Simulation summary

1. beta-MoMgO4, Sb-on-Mo substitution (site 2 of 2), 1 out of 4: r²SCAN unit-cell edge length a 10.20 Å, lattice constant b 9.344 Å, lattice constant c 7.094 Å, avg. dopant–NN distance (4 neighbors) 1.872 Å, atomic volume change ΔΩ/Ω_0 0.471 %
2. Nb3TaAsP3 in #5: r²SCAN unit-cell edge length a 4.763 Å, lattice constant b 11.50 Å, lattice constant c 4.759 Å, cell angle beta (conventional cell) 90.31 deg
3. NiNbHfSi2 in #12: r²SCAN unit-cell edge length a 9.488 Å, lattice constant b 3.820 Å, lattice constant c 9.281 Å
4. A15 IrNb3, Lu-on-Nb substitution, dopant: Lu, 4.17%: r²SCAN unit-cell edge length a 5.164 Å, avg. dopant–NN distance (14 neighbors) 3.033 Å, atomic volume change ΔΩ/Ω_0 0.885 %
5. CrTiAs in #189: r²SCAN unit-cell edge length a 6.592 Å, lattice constant c 3.321 Å
6. Zr6N5 in #12, C-on-N substitution (site 1 of 3), 1 out of 15: r²SCAN unit-cell edge length a 5.641 Å, lattice constant b 9.759 Å, lattice constant c 5.636 Å, avg. dopant–NN distance (6 neighbors) 2.287 Å, atomic volume change ΔΩ/Ω_0 0.543 %
7. ordered Zr0.5Ti0.5Sb in #4: r²SCAN unit-cell edge length a 5.542 Å, lattice constant b 5.553 Å, lattice constant c 5.545 Å, mass per unit volume 7.446 g/cm3, mean distance to the closest neighbouring atom 2.862 Å, cell angle beta (conventional cell) 90.34 deg
8. γ-InSe: r²SCAN+D3(BJ) unit-cell edge length a 4.023 Å, lattice constant c 25.29 Å [expt.: a = 4 Å (rhombohedral, X-ray diffraction)]
9. In3Al2NP4 in Cm: HSE unit-cell edge length a 12.97 Å, lattice constant b 3.921 Å, lattice constant c 9.483 Å, mass per unit volume 4.235 g/cm3, mean distance to the closest neighbouring atom 2.255 Å, cell angle beta (conventional cell) 119.3 deg
10. pseudo-hollandite Cr5TlS8: r²SCAN (remark: not the ground state) unit-cell edge length a 18.00 Å, lattice constant b 3.484 Å, lattice constant c 8.725 Å [expt.: a = 17.767, b = 3.431, c = 8.594 Å (on the paper's own axes)]
11. chalcopyrite GaCuSe2, Cd-on-Cu substitution, dopant: Cd, 10%: r²SCAN unit-cell edge length a 5.654 Å, lattice constant c 11.23 Å, avg. dopant–NN distance (4 neighbors) 2.634 Å, atomic volume change ΔΩ/Ω_0 2.864 %
12. Ta2SrBa3O9 in #164, Se-on-Ta substitution, 1 out of 4: HSE unit-cell edge length a 5.948 Å, lattice constant c 7.586 Å, avg. dopant–NN distance (6 neighbors) 1.997 Å, atomic volume change ΔΩ/Ω_0 -0.340 %
13. pyrite-type SnO2 in #205, W-on-Sn substitution, 1 out of 8: r²SCAN unit-cell edge length a 5.119 Å, avg. dopant–NN distance (6 neighbors) 2.020 Å, atomic volume change ΔΩ/Ω_0 0.576 %
14. Ga6P3As2Sb in #8, S-on-As substitution (site 2 of 2), 1 out of 6: r²SCAN unit-cell edge length a 13.29 Å, lattice constant b 3.987 Å, lattice constant c 11.28 Å, avg. dopant–NN distance (4 neighbors) 2.470 Å, atomic volume change ΔΩ/Ω_0 0.543 %
15. CaInB2O6 in R-3, Si substituting for In, 1 in 4: r²SCAN unit-cell edge length a 4.839 Å, lattice constant c 16.30 Å, avg. dopant–NN distance (6 neighbors) 1.817 Å, atomic volume change ΔΩ/Ω_0 -4.503 %
16. Zn2Cd2S3Se in #156: r²SCAN unit-cell edge length a 4.022 Å, lattice constant c 13.28 Å